First-principles data

- TiIrGe [P-6m2], +0.75% uniaxial strain along [0001]: PET-OMat-S (machine-learned potential) lowest ω_opt(Γ) (< 0 if imaginary) 104.4 cm-1
- MoPt2Au2 [P-3m1], -1% uniaxial strain along [1-100]: EAM (force field) (remark: without LO-TO splitting) highest-frequency Γ mode without LO–TO splitting 189 cm-1
- orthorhombic FeRhCo4 [Amm2, orthorhombic]: MACE-MPA-0 (machine-learned potential) volume per atom 11.8 Å³ per atom
- monoclinic SrMg4S5 [C2/m, monoclinic]: HSE06 calculated E_g^dir 4.124 eV
- orthorhombic Ca2Au [Cmce, orthorhombic]: rMS-RPBEl average DOS within approximately ±0.2 eV of the Fermi level 0.761 states/eV per atom
- Zn3HgS4 [Amm2]: PET-OMAD-S (machine-learned potential) volume per atom 21.7 Å³ per atom
- tetragonal RbLiTeO4 [I-4, tetragonal]: PBEsol ε(0) 5.6
- trigonal CaMg2PAs [P3m1, trigonal]: vdW-DF3-opt1 (remark: without LO-TO splitting) highest-frequency Γ mode without LO–TO splitting 310 cm-1
- Zr3Ga5 [Pmmm], on the lattice of Ti3Ga5: r2SCAN (remark: without LO-TO splitting) highest-frequency Γ mode without LO–TO splitting 311 cm-1
- rhombohedral B2NAs [R3m, rhombohedral]: MS0 volume per atom 9.8 Å³ per atom
- trigonal PNO [P32, trigonal]: MS1 formation energy -1.19 eV per atom; vs measured: PNO (alloy, I-42d): formation enthalpy = -371.7 kJ/mol (298 K, high-temperature solution calorimetry in sodium molybdate melt)
- C15 NbCr2 [Fd-3m, cubic], +1.5% equibiaxial strain in (001): LDA (remark: without LO-TO splitting) highest-frequency Γ mode without LO–TO splitting 423 cm-1